Calculations on Zn3BeTe4 (P-43m) with r2SCAN+rVV10 yield a calculated min. direct gap of 2.33 eV.

With HSE06, we obtain for CaSiO3 (Cmcm, No. 63) a calculated min. direct gap of 6.46 eV.

With HSE06, we obtain for GaSe (C2/m) a calculated min. direct gap of 2.24 eV. When GaSe (2H epsilon layered hexagonal, P-6m2) is measured, the smallest direct gap is 2.02 eV (300 K, optical absorption).

Calculations on PbGeF6 (R-3, No. 148) with HSE06 yield a calculated min. direct gap of 7.53 eV.

Calculations on anatase TiO2 (I41/amd) with HSE06 yield a calculated min. direct gap of 3.97 eV. In the lab, it shows a smallest direct gap of 3.5 eV (anatase).

With r2SCAN+rVV10, we obtain for Rb4Ga4SiBr12 (P1) a calculated min. direct gap of 3.52 eV.

With HSE06, we obtain for NaNdS2 (R-3m, No. 166) (remark: 4f levels left out) a calculated min. direct gap of 3.72 eV.

Calculations on garnet-type Ca3In2Si3O12 with HSE06 yield a calculated min. direct gap of 5.67 eV.